hexagonal perovskite Ba$_{3}$CaO$_{9}$Ru$_{2}$, neutral V$_\text{Ba}$ center (site 1 of 2), 30-atom cell, from the pure elements
functional: r²SCAN
defect formation enthalpy ΔH$_{f}$: 8.20 eV

rock-salt AlAs, (001) slab, 13.1 Å film
functional: GGA-PBEsol
surface energy per unit area: 0.53 J m-2

PtS$_{2}$ (space group P$\bar{3}$m1), two-dimensional (2D) nanosheet, 2 layers
functional: LDA
calculated min. direct gap: 1.107 eV

ClHg$_{2}$P$_{3}$ (space group C2/c), (001) slab, 3.7 Å film
functional: GGA-PBEsol
ionization potential (IP): 5.35 eV

MgSe$_{2}$Sr (space group P4/mmm), (110) slab, 11.8 Å film
functional: GGA-PBEsol
electron affinity (EA): 3.39 eV

BiSSbTe$_{2}$ (space group R3m), two-dimensional (2D) nanosheet, 2 layers
functional: PBE+D3(BJ)
average distance from each atom to its closest neighbor: 2.963 Å
vertical distance between the top and bottom atoms: 16.70 Å
mean interlayer d-spacing: 9.752 Å

CO$_{6}$Si$_{2}$ (space group C2)
functional: MACE-MPA-0 (machine-learned potential)
Hill shear modulus: 68.38 GPa
Young's modulus (Voigt–Reuss–Hill average): 163.6 GPa

C$_{3}$Hf$_{5}$N$_{3}$Zr (space group Cm)
functional: LDA
formation enthalpy: -1.50 eV per atom

SrZn13 (space group Fm-3c), neutral Zn vacancy (12-fold site), 28-atom cell
functional: PW91
near-Fermi-level density of states (DOS, window half-width ≈ 0.4 eV): 0.196 states/eV per atom

Cu$_{3}$S$_{3}$SeTa (space group R3m)
functional: r²SCAN
remark: doubtful: it includes the strain energy of another functional's geometry
formation enthalpy: -0.71 eV per atom

C$_{2}$SiTi (space group P6$_{3}$mc), (10$\bar{1}$0) slab, 11.2 Å film
functional: GGA-PBEsol
ionization potential (IP): 4.92 eV

ScAlO3 (space group R3c)
functional: MACE-MPA-0 (machine-learned potential)
shear sound speed (polycrystalline): 5.086 km s⁻¹
Debye characteristic temperature from elastic data: 780.6 K
experimental value: ScAlO3 (Pnma): transverse speed of sound = 4.86 km/s (polycrystal, bulk density 4.15 g/cm3)

Cu, (0001) surface slab, about 15 Å thick, with Au for the outermost Cu
functional: GGA-PBE
average distance from each atom to its closest neighbor: 2.564 Å
vertical distance between the top and bottom atoms: 13.28 Å
d$_{NN}$ between a substituted site and the rest of the film: 2.881 Å

Hf3ZrO8 (space group Amm2), neutral Zr-on-Hf antisite (site 2 of 2), 24-atom cell
functional: HSE06@PBE
calculated largest spacing between adjacent energy levels near the Fermi level: 6.329 eV
calculated energy of the lowest unoccupied state relative to the highest occupied state: 6.329 eV

Sb$_{2}$SeTe$_{2}$ (space group R3m), two-dimensional (2D) nanosheet, 2 layers
functional: RPBE+D3(BJ)
calculated VBM–CBM gap: 0.40 eV
experimental value: bulk Sb2SeTe2 (alloy, R-3m): band gap = 0.24 eV (300 K, infrared transmission)

Ge3C (space group P3m1), neutral H interstitial, 36-atom cell
functional: GGA-PBEsol
maximum change in position of a host atom: 0.627 Å

BeZnO2 (space group P3m1), neutral O vacancy (next to 1 Be), 36-atom cell, from the pure elements
functional: GGA-PBE
defect formation enthalpy ΔH$_{f}$: 2.97 eV

wurtzite GaSb (space group P6$_{3}$mc), (10$\bar{1}$0) slab, 11.2 Å film
functional: HSE06@PBE
ionization potential (IP): 4.71 eV
experimental value: GaSb (F-43m): ionisation energy = 4.76 eV

GeNiPd (space group P$\bar{6}$2m)
functional: GGA-PBEsol
density: 9.948 g/cm³
average distance from each atom to its closest neighbor: 2.478 Å
lattice parameter along the a axis: 6.843 Å
cell length c: 2.936 Å
average nearest-neighbor distance around Ni (CN = 13): 2.716 Å
experimental value: GeNiPd (PbFCl type, P4/nmm): density = 9.74 g/cm³ (X-ray density, X-ray diffraction)

NNi$_{2}$Zr$_{4}$ (space group Fd$\bar{3}$m), Ti$_\text{Zr}$ center (6-fold site), 1 in 16
functional: GGA-PBEsol
near-Fermi-level density of states (DOS, window half-width ≈ 0.4 eV): 0.988 states/eV per atom

ordered Ge$_{0.5}$Si$_{0.5}$O$_{2}$ (space group P2$_{1}$), (001) slab, 7.0 Å film
functional: GGA-PBEsol
surface energy per unit area: 1.63 J m-2

Li$_{16}$NbOP$_{8}$Ta (space group R3), neutral Cu$_\text{i}$ center, 27-atom cell, from the pure elements
functional: WC
remark: doubtful: it includes the strain energy of another functional's geometry
defect formation enthalpy ΔH$_{f}$: 0.89 eV

CdCl$_{2}$ (space group R$\bar{3}$m), two-dimensional (2D) nanosheet, 2 layers
functional: WC
calculated VBM–CBM gap: 3.64 eV
experimental value: bulk CdCl2 (R-3m): band gap = 6.4 eV (single crystal, near-normal-incidence reflectance)

Ga$_{2}$LaNi (space group Cmmm), (100) slab, 10.7 Å film
functional: GGA-PBE
near-Fermi-level density of states (DOS, window half-width ≈ 0.2 eV): 0.932 states/eV per atom

luzonite-type In$_{0.25}$Ga$_{0.75}$N
functional: PBE+D3
calculated VBM–CBM gap: 0.96 eV
experimental value: In0.25Ga0.75N (alloy, P63mc): band gap = 2.55 eV (film, 105 nm, 295 K, optical transmission)

B$_{2}$CoNi (space group Amm2), (010) slab, 7.3 Å film
functional: LDA
work function φ: 5.16 eV

NdPt$_{3}$ (space group Pm$\bar{3}$m)
functional: GGA-PBEsol
formation enthalpy: -0.81 eV per atom

Ni2B (space group I4/mcm), (100) surface, 7.4 Å film
functional: r²SCAN
near-Fermi-level density of states (DOS, window half-width ≈ 0.2 eV): 0.663 states/eV per atom

orthorhombic N$_{2}$SiZn, (100) slab, 7.9 Å film
functional: GGA-PBE
electron affinity (EA): 3.56 eV

Al2InSrSb (space group P3m1)
functional: GGA-PBEsol
volume per atom: 27.5 A^3/atom

Bi2TeSSe (space group Pm)
functional: optB88-vdW
formation enthalpy: -0.40 eV per atom

ordered Mg$_{0.25}$Cd$_{0.5}$Zn$_{0.25}$S (space group P3m1)
functional: r²SCAN
calculated largest spacing between adjacent energy levels near the Fermi level: 2.075 eV
calculated energy of the lowest unoccupied state relative to the highest occupied state: 2.075 eV